Computed values

Compound & Space group & Case & expt. & Theory & Remark & Result \\
\hline
ZrNiCuSi2 & I-4m2 & - & - & LDA & doubtful: it includes the strain energy of another functional's geometry & formation energy -0.74 eV atom⁻¹ \\
CdIn2SiAsP3 & Cm & - & - & GGA-PBEsol & - & polycrystalline longitudinal elastic wave velocity vl 4.950 km s⁻¹; transverse elastic wave velocity in the polycrystal 2.678 km s⁻¹; elastic Debye temperature θD 309.6 K \\
zirconium monoarsenide & P63mc & - & - & HSE & doubtful: it includes the strain energy of another functional's geometry & formation energy -0.48 eV atom⁻¹ \\
CsNbF6 & R-3m & - & CsNbF6 (R-3): volume 18.22 Å³/atom (diffraction) & r²SCAN & - & average volume per atom 19.1 Å³ per atom \\
V4SnO2Se & P-6m2 & - & - & HSE & doubtful: it includes the strain energy of another functional's geometry & formation energy -0.93 eV atom⁻¹ \\
TaWCN & Pmn21 & - & - & rev-vdW-DF2 & - & electronic density of states near the Fermi level (within about 0.2 eV) 0.271 states/eV per atom \\
Ti4ZnSiC2 & P-6m2 & - & - & PBEsol+DMFT & - & largest long-lived d-shell local moment in the paramagnetic state 0.085 μB; max. instantaneous d moment 1.567 μB; quasiparticle mass enhancement 1.109 \\
CrHfAs2 & P-3m1 & -1% isotropic strain within the (0001) plane & - & r²SCAN & - & ε⊥ (normal to the (0001) plane) 0.792 % \\
W2NbAl & P42/mmc & - & - & PET-OMAD-S (machine-learned potential) & - & second-order elastic constant C44 84.94 GPa; Poisson's ratio (Hill) 0.288; polycrystalline longitudinal elastic wave velocity vl 5.202 km s⁻¹; transverse elastic wave velocity in the polycrystal 2.837 km s⁻¹; elastic Debye temperature θD 376.1 K \\
SnB2TiSe6 & R-3 & - & - & SOGGA & - & bulk modulus 49 GPa \\
hexagonal-diamond germanium & - & [1-100] axis strained uniaxially by -3% & - & B3LYP & - & calculated electronic band gap 0.81 eV \\
Cu4Si & Cmmm & - & - & GGA-PBEsol & - & polycrystalline longitudinal elastic wave velocity vl 5.181 km s⁻¹; transverse elastic wave velocity in the polycrystal 2.378 km s⁻¹; elastic Debye temperature θD 342.2 K \\
Sr2LuAsO6 & C2/m & - & - & MS0 & doubtful & hole effective mass mh* harmonically averaged over directions 2.239 m_e \\
AlBN2 & R3m & external pressure of 1.5 GPa & - & r²SCAN & - & calculated Eg^dir 4.452 eV \\
zinc aluminum selenide & P-42m & - & ZnAl2Se4 (I-4): volume 23.58 Å³/atom (diffraction) & r²SCAN & - & average volume per atom 23.9 Å³ per atom \\
SrPd4Ag & F-43m & - & - & HISS & - & bulk modulus 97 GPa \\
W4Ag & I4/m & - & - & PET-OMAD-S (machine-learned potential) & - & bulk modulus 255 GPa \\
WAl5 & P6322 & - & - & r²SCAN & - & average volume per atom 15.1 Å³ per atom \\
ZrAu2Ga & Fm-3m & - & - & HSE & - & average volume per atom 18.1 Å³ per atom \\
Ni2PdS4 & Cmmm & external pressure of 3 GPa & - & GGA-PBEsol & - & lowest optical phonon frequency at Γ (imaginary shown as negative) 80.43 1/cm \\
CsI2 & C2/m & - & - & HSE & - & calculated Eg^dir 2.631 eV \\
CsRbHCl & R3m & +0.8% isotropic strain within the (0001) plane & - & G0W0+BSE & - & Eb^exc of the direct-exciton ground state 1.259 eV; lowest bright exciton energy 4.501 eV; n(589 nm) with excitonic effects 1.709 \\
Mn3Ni & Pm-3m & - & - & GAM & doubtful & bulk modulus 248 GPa \\
Fr2AgBiBr2Cl4 & I4/mmm & - & - & r²SCAN & - & average volume per atom 33.6 Å³ per atom \\